σ-Ta2Al | BEEF-vdW | volume per atom: 17.2 Å^3/atom
α-MnMoO4 [C2/m] | HSE06+D3 (remark: D3 may have made this false) | spin magnetic moment of Mn: 4.16 Bohr magnetons
Rh2Si [Pnma] | rev-vdW-DF2 | net spin moment: 0.00 μB per atom
SrAl2O4 [P21] | PBE | volume per atom: 14.2 Å^3/atom; vs expt.: volume = 13.71 Å³/atom (diffraction)